Calculated properties

When AlIn₂GaP₄ [#6] is calculated with r2SCAN, the K0 is 78 GPa.

We ran PBE on the (110) surface of Pb₆S₅Se [#10] (7.4 Å thin film) and found that its surface energy is 0.32 J/m².

When AuCuSn₂ [#164] is calculated with PET-OMat-S (machine-learned potential), the c44 is 31.29 GPa.

We ran LDA on SnPb₂S₃ [#71] and found that its volume per atom is 24.0 Å³/atom.

When the (010) surface of TiO₂ [#62] (7.5 Å thin film) is calculated with HSE03, the ionisation energy is 8.61 eV. When TiO2 (phase not stated) is measured, the ionisation energy is 7.3 eV.

When the (0001) surface of hexagonal CrSi₂ (6.4 Å thin film) is calculated with MACE-MPA-0 (machine-learned potential), the surface energy is 1.67 J/m².

We ran PBEsol on the V_B (q = 0) defect (site 2 of 2) in FeNiB₂ [#38] (24 atoms per supercell, pure elements as reference) and found that its E_form is 0.96 eV.

We ran PBE on Fe₃Ni₂ [#69] and found that its lattice parameter a is 3.117 Å, its lattice parameter b is 3.822 Å, its unit-cell parameter c is 19.17 Å, its density ρ is 8.289 g cm⁻³, its average nearest-neighbor distance is 2.442 Å and its shortest interatomic distance d_min is 2.430 Å.

We ran r2SCAN+D3(BJ) on the In_Ge defect (site 2 of 2) in a sheet of GeAsSe (sublattice concentration 1/8) and found that its ionisation energy is 5.86 eV.

We ran r2SCAN on the (112̄0) surface of SrAlGe [#187] (8.7 Å thin film) and found that its work function is 3.81 eV.

We ran LDA on the Ti_Nb (q = 0) defect in TiNb₂Al₉ [#12] (supercell size: 24 atoms) and found that its average outward relaxation of the first-neighbor shell around the defect is -0.013 Å and its max. displacement of host atoms is 0.022 Å.

When the As_Si defect in Ta₄C₃Si [#194] (25% As doping) is calculated with LDA, the density of electronic states g(E) within roughly 0.4 eV on either side of the Fermi level is 0.351 states/eV per atom.

When In2Ga3As5 [C2] is calculated with LDA, the volume per atom is 24.5 Å³/atom.

We ran PET-OMat-S (machine-learned potential) on Ge substituting for Al (6-fold site) in GaAlO3 [Cm] (1 in 6) and found that its substitution energy E_sub is 4.74 eV.

When Ca₃Ag₃As₂P [#174] is calculated with r2SCAN, the density ρ is 5.521 g cm⁻³, the average nearest-neighbor distance is 2.790 Å, the lattice parameter a is 7.144 Å, the unit-cell parameter c is 4.251 Å, the average nearest-neighbor distance around P (CN = 9) is 2.897 Å and the average nearest-neighbor distance around As (CN = 9) is 2.896 Å.

We ran PBEsol+D3(BJ) on the (112̄0) surface of wurtzite AlSb [#186] (10.9 Å thin film) and found that its calculated minimum direct energy gap is 1.395 eV. Experimentally, bulk AlSb (F-43m) has a smallest direct gap of 2.22 eV (300 K).

When TiSiC₂ [#156] is calculated with PBEsol, the lattice parameter a is 3.187 Å and the unit-cell parameter c is 15.85 Å.

When the (100) surface of Fe₄Ni [#12] (11.5 Å thin film) is calculated with revPBE (remark: doubtful: it includes the strain energy of another functional's geometry), the surface energy is 2.66 J/m².

We ran PBEsol on hexagonal Na3Sb [P63/mmc] and found that its calculated largest gap near EF is 0.434 eV and its calculated gap between the highest occupied and lowest unoccupied levels is 0.434 eV. Experimentally, Na3Sb (P63/mmc) has a band gap of 1.1 eV (hexagonal, n-type photocathode).

We ran PET-MAD-S 1.6+D3(BJ) (machine-learned potential) on InGaSeTe [#160] and found that its heat of formation is -0.49 eV atom⁻¹.

When SnZrF₆ [#13] is calculated with rev-vdW-DF2, the volume per atom is 13.7 Å³/atom. Experiment gives it a volume of 13.83 Å³/atom (295 K, diffraction).

We ran EAM (force field) on FeCoPtNi [#25] and found that its K0 is 182 GPa.

We ran HSE06@PBE on the (001) surface of HfO₂ [#61] (10.1 Å thin film) and found that its ionisation energy is 8.37 eV.

We ran PBEsol on the S_I defect in Cs₂FI [#127] (sublattice concentration 1/8) and found that its total spin moment per cell is 1 μ_B and its highest spin magnetic moment among all atomic sites is 0.767 μ_B.